Calculated properties

Calculations on WTiSe$_{3}$Te (P3m1) (biaxially strained by -3% in the (0001) plane) with HSE06+D3(BJ) yield a volume of 19.7 A^3/atom.

Calculations on AgNiP (F$\bar{4}$3m) with LDA yield a volume of 14.2 A^3/atom.

Calculations on Ag$_{2}$FeSnS$_{4}$ (Fmm2) with BEEF-vdW yield a volume of 23.8 A^3/atom. Measurements on Ag2FeSnS4 (I-42m) find a volume of 22.57 Å³/atom (diffraction).

With LDA, we obtain for CsLi2Sb (Pmmn) a volume of 29.2 A^3/atom.

Calculations on Ba$_{2}$SrSnO (P4/mmm) with r2SCAN yield a volume of 31.0 A^3/atom.

With r2SCAN, we obtain for V$_{2}$TaSn (Cmcm) (biaxially strained by -0.75% in the (001) plane) a volume of 16.1 A^3/atom.

With HSE06, we obtain for Cs$_{2}$TiF$_{4}$Cl$_{2}$ (C2/m) (P = 1 GPa) a volume of 23.3 A^3/atom.

With LDA, we obtain for Cs$_{2}$GeF$_{6}$ (Fm$\bar{3}$m) a volume of 18.3 A^3/atom. When it is measured, the volume is 20.18 Å³/atom (diffraction).

Calculations on SnTiO$_{3}$ (P2$_{1}$/m) (biaxially strained by -1.2% in the (010) plane) with rVV10 yield a volume of 14.7 A^3/atom.

Calculations on MgBe$_{2}$SeS$_{2}$ (Cc) (uniaxial strain ∥ [001]: -2.4%) with CHGNet 0.3.0+D3(BJ) (machine-learned potential) yield a volume of 17.0 A^3/atom.

Calculations on Ta$_{2}$WO$_{8}$ (Cm) (biaxially strained by +2.25% in the (001) plane) with HISS yield a volume of 14.1 A^3/atom.

With PBEsol, we obtain for In$_{3}$Al$_{3}$PAs$_{5}$ (P3m1) a volume of 25.0 A^3/atom.

With MACE-MPA-0+D3(BJ) (machine-learned potential), we obtain for SeS$_{2}$ (C2) (remark: doubtful: it relaxed to a cell whose proportions differ from the given one's by over 8%) a volume of 27.2 A^3/atom.

Calculations on inverse spinel Mg$_{2}$SnO$_{4}$ (Imma) with rev-vdW-DF2 yield a volume of 12.1 A^3/atom.

Calculations on SnGeSeTe (P4mm) (P = 4.5 GPa) with WC yield a volume of 25.5 A^3/atom.

With PET-OMat-S (machine-learned potential), we obtain for CuIrS$_{2}$ (P2$_{1}$/m) a volume of 18.7 A^3/atom.

With SevenNet-l3i5+D3(BJ) (machine-learned potential), we obtain for ZnMg$_{3}$S$_{3}$Se (R3m) (biaxially strained by +1% in the (11$\bar{2}$0) plane) a volume of 22.6 A^3/atom.

With OFR2, we obtain for Nb$_{5}$Mo (Cmmm) a volume of 17.2 A^3/atom.

Calculations on Pb$_{4}$MgS$_{5}$ (R$\bar{3}$m) (P = 1 GPa) with HSE06 yield a volume of 24.3 A^3/atom.

Calculations on Cd4SSeTe2 (#160) (at 3 gigapascals) with SevenNet-l3i5 (machine-learned potential) yield a volume of 24.2 A^3/atom.

With PET-OMAD-S (machine-learned potential), we obtain for Sr2BaPbS4 (P2/m) a volume of 27.8 A^3/atom.

Calculations on Al$_{6}$P$_{2}$AsSb$_{3}$ (P3m1) (biaxially strained by -1.5% in the (11$\bar{2}$0) plane) with optB88-vdW yield a volume of 25.2 A^3/atom.

With PBEsol, we obtain for Li$_{2}$AlRhO$_{4}$ (P2/m) a volume of 8.7 A^3/atom.

Calculations on BeCd$_{4}$S$_{2}$Se$_{3}$ (R3m) with r2SCAN yield a volume of 25.2 A^3/atom.

With vdW-DF2, we obtain for TiMoSi2C4 (P3m1) (at 12 GPa) a volume of 11.6 A^3/atom.

With HSE06, we obtain for Ga$_{4}$AlN$_{2}$P$_{3}$ (R3m) a volume of 16.6 A^3/atom.

With PET-MAD-S 1.6+D3(BJ) (machine-learned potential), we obtain for Ga$_{5}$N$_{2}$P$_{3}$ (R3m) a volume of 16.3 A^3/atom.

Calculations on Cr$_{5}$MoSi$_{2}$ (P$\bar{4}$m2) with PBEsol yield a volume of 11.7 A^3/atom.

With PET-OMat-S (machine-learned potential), we obtain for TaMo$_{3}$Au$_{2}$ (Amm2) a volume of 16.7 A^3/atom.

Calculations on MgSc$_{2}$ZrO (P4/mmm) with PBEsol yield a volume of 17.5 A^3/atom.

With WC, we obtain for Pb4Cd2Se5Te (P-3m1) (-0.75% biaxial strain in the (0001) plane) a volume of 26.8 A^3/atom.

With PET-OMat-S+D3(BJ) (machine-learned potential), we obtain for K$_{2}$O (Pnma) a volume of 19.8 A^3/atom. As measured, K2O (Fm-3m) has a volume of 22.22 Å³/atom (diffraction).